{"formula": "Bi2Te3-type In₂Te₃", "case": "+4.5% [112̄0] uniaxial strain, lateral dimensions fixed", "xc": "r²SCAN+D3(BJ)", "theoretical band gap [eV]": 0.00, "experiment": "unstrained In2Te3 (α, F-43m): band gap = 1.2 eV (0 K)"}
{"formula": "orthorhombic magnesium mercury beryllium sulfide MgHgBeS₃", "sg": "Imm2", "case": "(001) plane strained biaxially by -3%", "xc": "PBEsol", "lowest zone-center optical phonon frequency (negative if imaginary) [cm^-1]": 29.52}
{"formula": "L21 TaCo₂Al", "case": "uniaxial [110] strain of -2.25%", "xc": "PBEsol", "net magnetization [μB per atom]": 0.48, "experiment": "unstrained TaCo2Al (Fm-3m): saturation moment per atom = 0.375 μB"}
{"formula": "trigonal ordered Si₀.₅Ge₀.₅", "sg": "P3m1", "xc": "PBEsol", "remark": "without LO-TO splitting", "maximum zone-center phonon frequency (no LO-TO splitting) [cm^-1]": 406, "experiment": "Si0.5Ge0.5 (diamond-type random alloy, Fd-3m): highest zone-centre phonon = 490 cm⁻¹ (film, 300 K, Raman scattering)"}